First-principles data

| formula | space group | theory | remark | formation enthalpy [eV/atom] | lab value |
|---|---|---|---|---|---|
| Sr3CaGe2S8 | No. 5 | PET-OMat-S (machine-learned potential) | - | -1.39 | - |
| Co3NiCu2 | No. 187 | PET-OMat-S (machine-learned potential) | - | 0.05 | - |
| Ti3Pd3Ge2Si | No. 189 | HSE06 hybrid DFT | doubtful: it includes the strain energy of another functional's geometry | -0.84 | - |
| ZrTa4Nb3N8 | P3m1 | r2SCAN meta-GGA | - | -1.34 | - |
| Hf6Ta4AlGaC4 | No. 8 | DFT (PBEsol) | - | -0.54 | - |
| Sc5Bi4Se | No. 139 | vdW-DF2 | doubtful: it includes the strain energy of another functional's geometry | -0.75 | - |
| MgAu5Cu4 | No. 123 | r2SCAN+SOC | doubtful: it includes the strain energy of another functional's geometry | -0.18 | - |
| Rb4HfTe4 | No. 121 | DFT (PBEsol) | - | -0.98 | - |
| YRh2Zn4 | No. 136 | optB88-vdW | doubtful: it includes the strain energy of another functional's geometry | -0.47 | - |
| TiPt3Si6 | No. 156 | HSE06 hybrid DFT | doubtful: it includes the strain energy of another functional's geometry | -0.54 | - |
| CdZn3O4 | R-3m | DFT (PBEsol) | - | -1.26 | - |
| AgAuCuSn | No. 11 | HSE06 hybrid DFT | doubtful: it includes the strain energy of another functional's geometry | -0.03 | - |
| Ti3TaNb2Ru6 | No. 164 | DFT (PBEsol) | - | -0.49 | - |
| K2TiBrCl5 | No. 107 | PET-OMat-S (machine-learned potential) | - | -1.91 | - |
| Y2Se3 | R-3c | r2SCAN meta-GGA | - | -2.19 | - |
| RbNaMg2P2 | No. 99 | vdW-DF3-opt1 | doubtful: it includes the strain energy of another functional's geometry | -0.66 | - |
| K2PdZnCdCl8 | No. 8 | rev-vdW-DF2 | doubtful: it includes the strain energy of another functional's geometry | -1.38 | - |
| Ga3AlP3As | No. 6 | PET-OMAD-S (machine-learned potential) | - | -0.41 | - |
| CsZnAs | C2/m | HSE06 hybrid DFT | - | -0.50 | - |
| Zr3Sc5Pb8 | No. 8 | MS-B86bl | doubtful: it includes the strain energy of another functional's geometry | -0.33 | - |
| Ru2Co5 | No. 166 | PET-OMat-S (machine-learned potential) | - | 0.14 | - |
| InGaAl2S6 | No. 146 | PET-OMat-S (machine-learned potential) | - | -0.74 | - |
| ScAgTe2O8 | No. 65 | mBEEF | doubtful: it includes the strain energy of another functional's geometry | -1.53 | - |
| Sc6SnGeN | F-43m | BEEF-vdW | - | -0.77 | - |
| Mg3Y3IrZn2 | P-62m | DFT (PBEsol) | - | -0.36 | - |
| Hg3ZnSe4 | No. 121 | PET-MAD-S 1.6 (machine-learned potential) | - | -0.40 | - |
| Pb3S2Te | C2/c | r2SCAN-L | doubtful: it includes the strain energy of another functional's geometry | -0.60 | - |
| Ta2Pd | No. 129 | r2SCAN meta-GGA | - | -0.27 | - |
| Ag2MoO4 | Fd-3m | HSE06 hybrid DFT | - | -1.22 | formation enthalpy = -840.9 kJ/mol |
| Pd4MgAl3 | No. 229 | RPA@r2SCAN | - | -0.87 | - |
| La3Zn2Ga | No. 65 | PET-OMAD-S (machine-learned potential) | doubtful: it relaxed to a cell whose proportions differ from the given one's by over 8% | -0.45 | - |
| ScTiIr | No. 189 | HSE06 hybrid DFT | doubtful: it includes the strain energy of another functional's geometry | -0.86 | - |